- monoclinic C₂H₈N₂ in P2₁/c: r²SCAN+rVV10 mean atomic volume 6.9 A^3/atom; vs measured: volume 6.70 Å³/atom (296 K, diffraction)
- rhombohedral B6 Ce5 Mn2 in R3̄m: r²SCAN mean atomic volume 16.0 A^3/atom